DFT results

formula & symmetry & system & lab value & theory & result \\
\hline
TaMo$_4$Sb$_2$ & I4/mmm & no spin & - & DFT-r2SCAN & energy of formation -0.03 eV/atom \\
ThMnSbN & P4/nmm & - & - & DFT-r2SCAN & density 8.23 g/cm³; energy above competing phases -103 meV/atom; cohesive energy 5.39 eV/atom \\
LiV$_3$O$_6$ & P1 & - & - & r2SCAN+U & density 4.33 g/cm³; energy above competing phases 32 meV/atom \\
defect chalcopyrite ZnGa2S4 & I-4 & - & - & r2SCANh & energy of formation -0.93 eV/atom \\
rock-salt ThS & - & - & volume 22.93 Å³/atom (diffraction) & DFT-r2SCAN & volume 23.4 Å³/atom \\
A15 Nb3Pb & Pm-3n & - & formation enthalpy -41.6 kJ/mol (high-temperature direct synthesis calorimetry) & DFT-r2SCAN & energy of formation 0.03 eV/atom \\
Na4Pt2Be & I4/mmm & - & - & r2SCAN+rVV10 & net moment 0.00 μB/atom \\
Ni$_5$MnO$_6$ & P-3m1 & - & - & r2SCAN+U & density 6.53 g/cm³; energy above competing phases 7 meV/atom \\
Rb3LaF6 & P21/c & - & - & DFT-r2SCAN & centre of the filled Rb p states -6.91 eV; height of the F p band's lower edge above the Rb p band's upper edge 5.31 eV \\
CsMgBr3 & Pm-3m & - & - & DFT-r2SCAN & electronic permittivity by r2SCAN 3.22 \\
Tl$_2$Hg$_2$CdTe$_4$ & Cc & - & - & r2SCAN+rVV10 & net moment 0.00 μB/atom \\
CuFeF$_4$ & C2/m & - & - & r2SCAN+U & largest atomic moment 3.49 μB; magnetisation 0.00 T; lead of parallel spins over the best other order -17.7 meV per magnetic atom \\
MgMnP$_2$O$_6$ & P312 & - & - & r2SCAN+U & energy of formation -2.48 eV/atom \\
Ba$_2$Lu$_2$S$_5$ & Cmcm & - & - & DFT-HSE06 & computed band gap 2.31 eV \\
LiScGe & P-62m & - & - & DFT-r2SCAN & computed band gap 0.00 eV \\
Mg$_2$Zr$_5$O$_{12}$ & P-1 & - & - & DFT-PBE & net moment 0.00 μB/atom \\